Computed values

crystal, symmetry, case, method, remark, result, measured
SrSnO₃ (strontium tin oxide), #148, -, HLE17, -, calculated band gap 3.67 eV, "SrSnO3 (Pnma): band gap = 3.9 eV (powder, 295 K, UV-Vis-NIR reflectance)"
Ag2 Al2 Cu2 Hf1 Zr1, #115, -, HSE12s, -, DOS within ~0.2 eV of EF 0.306 states/eV per atom, -
BaIn2Ga2, I4/mmm, at 6 GPa, HSE06 hybrid DFT, without LO-TO splitting, highest-frequency Γ mode without LO–TO splitting 250 1/cm, -
Ba1 O3 Pd1, #221, -, DFT-LDA, -, DOS within ~0.2 eV of EF 1.143 states/eV per atom, -
NiAs-type titanium monoarsenide, #194, -, r2SCAN meta-GGA, -, lattice parameter along the a axis 3.670 Å; c-axis lattice parameter 6.041 Å; crystallographic density Dx 5.786 g/cm^3; mean nearest-neighbor separation 2.602 Å; shortest Ti nearest-neighbour distance 2.602 Å; longest center-to-vertex distance in the Ti coordination polyhedron 2.602 Å, "a = 3.64, c = 6.15 Å (β, NiAs type)"
Au2 Ti3 Zr3, #155, -, HISS, -, DOS within ~0.2 eV of EF 0.596 states/eV per atom, -
Pt1 Rh1 Ti1 V1, #47, -, HSE06 hybrid DFT, -, average volume per atom 14.2 Å³ per atom, -
Pd1 Pt2 Y1, #65, -, HSEsol, -, DOS within ~0.4 eV of EF 0.455 states/eV per atom, -